DFT results

Compound  Symmetry  Case  Method  Remark  Result  experimental value
ScSe  -  (001)-cut slab, thickness ≈ 8 Å, In substituted for the outermost Sc  PBE  -  calculated band gap 0.00 eV  -
Ta2O5  Cmmm  (010) surface, 13.1 Å film  r²SCAN  -  ionization energy 5.90 eV  -
MoSnS4  #8  2D sheet, 1 monolayer  PBE+D3(BJ)  -  cleavage energy 0.47 J/m2  -
Al2CuCo  #123  point defect Cu(Co)^{0}, periodic cell with 32 atoms  LDA  doubtful  net spin moment of the cell 0.018 μB  -
TiCoNiSi6  I4mm  (100) surface, 3.6 Å film  r²SCAN  -  work function 4.73 eV  -
InNi2Sc2  #127  (100) facet, 3.5-Å-thick slab  PET-OMat-S (machine-learned potential)  -  surface energy 1.37 J/m2  -
wurtzite AlP  P63mc  neutral Al vacancy, 48-atom cell  r²SCAN+D3(BJ)-ATM  -  largest spin moment on one atom 0.312 μB  -
AlCl3  #12  2D sheet, 3 ML  r²SCAN+D3(BJ)  -  ionization energy 8.16 eV  -
zinc-blende CdSe  F-43m  -  revPBE  -  volume 30.5 Å³/atom  CdSe (P63mc): volume = 28.05 Å³/atom (diffraction)
Fe6ZrSi6  #191  -  MACE-MPA-0 (machine-learned potential)  not the ground state  shear modulus (Hill average) 100.3 GPa; Young's modulus (Hill average) 250.2 GPa; elastic constant C11 305.5 GPa; elastic constant C12 116.3 GPa; elastic constant C13 66.94 GPa; elastic constant C33 370.6 GPa  -
WCu5  P6322  (10-10) surface, 7.8 Å film  PBE  -  density of states within about 0.2 eV of the Fermi level 0.858 states/eV per atom  -
PbCrO4  Cmmm  -  PBEsol  -  density of states within about 0.2 eV of the Fermi level 0.409 states/eV per atom; spin polarisation near the Fermi level 98.01 %; largest spin moment on one atom 1.935 μB  -
Hf2PS2Cl  Pm  -  PBE+D3(BJ)  without LO-TO splitting  highest zone-center phonon frequency 334 cm-1  -
C54 TiSi2  -  -  PBE  doubtful: it includes the strain energy of another functional's geometry  formation energy -0.55 eV/atom  formation enthalpy = -0.591 eV/atom (solute-solvent drop calorimetry)
PtIrGeSi  #11  (010) facet, 5.4-Å-thick slab  PBEsol  -  surface energy 1.89 J/m2  -
GaAlNP  #160  point defect Se(P), 1 out of 7  PBEsol+D3(BJ)  -  calculated gap between filled and empty levels 0.000 eV  -
NiPt2Co  #47  (110) facet, 6.5-Å-thick slab  PBE  -  density of states within about 0.2 eV of the Fermi level 1.359 states/eV per atom; spin polarisation near the Fermi level -67.19 %; largest spin moment on one atom 2.046 μB  -
HgAs2O6  P-31m  (11-20) surface, 5.0 Å film  PBE  -  mean distance to the nearest neighbour 1.809 Å; distance between the film's outermost nuclei 4.011 Å; shortest distance between two atoms 1.743 Å  -
SnZrSr2O6  #127  (100) facet, 5.8-Å-thick slab  r²SCAN  -  ionization energy 5.71 eV  -
Li7NaF8  #225  -  PBE+D3(BJ)  doubtful: it includes the strain energy of another functional's geometry  formation energy -2.95 eV/atom  -
CdZnSe2  P3m1  (11-20) surface, 6.3 Å film  PBE0@PBE  -  calculated smallest direct gap 3.436 eV  bulk CdZnSe2 (alloy, F-43m): band gap = 2.1 eV (experimental value quoted from Adachi's 2009 compilation)
Al2InAsSb2  #156  (11-20) facet, 8.7-Å-thick slab  r²SCAN  -  ionization energy 5.10 eV  -
VTa3  #10  -0.8% biaxial strain in the (001) plane ({211} of the parent cubic lattice)  r²SCAN+SOC  -  density of states within about 0.4 eV of the Fermi level 1.332 states/eV per atom  -
rhombohedral Sb2Te3  #166  -  r²SCAN+rVV10  -  calculated widest gap near the Fermi level 0.277 eV; calculated gap between filled and empty levels 0.277 eV  band gap = 0.3 eV (300 K)
Pt2MoSi3  #26  point defect V(Mo)^{0}, 24 atoms per supercell, pure elements as reference  SevenNet-l3i5 (machine-learned potential)  -  formation energy 1.58 eV  -
Nb2CN  C2/m  (100) surface, 20.0 Å film  RPBE  doubtful: it includes the strain energy of another functional's geometry  surface energy 1.17 J/m2  -
LiSc2Pt  Fm-3m  (110) surface, 6.9 Å film  LDA  doubtful: it includes the strain energy of another functional's geometry  surface energy 1.46 J/m2  -
TiHfO4  #5  (100) facet, 4.9-Å-thick slab  MACE-MPA-0+D3(BJ) (machine-learned potential)  -  surface energy 0.97 J/m2  -
rock-salt BiLu  #225  (001) facet, 15.3-Å-thick slab  PBEsol  -  density of states within about 0.2 eV of the Fermi level 0.152 states/eV per atom  -
MoWO4  #65  (010) facet, 10.5-Å-thick slab  r²SCAN  -  work function 5.11 eV  -
Ga3AlN2P2  #156  point defect Al(Ga)^{0} (site 1 of 3), biaxial ε∥ = +2.4% on (0001), 32 atoms/cell  r²SCAN+D4  -  density of states within about 0.4 eV of the Fermi level 0.048 states/eV per atom  -
YLaTe6  #38  2D sheet, 1 monolayer  PET-MAD-S 1.6 (machine-learned potential)  doubtful: it includes the strain energy of another functional's geometry  formation energy -1.15 eV/atom  -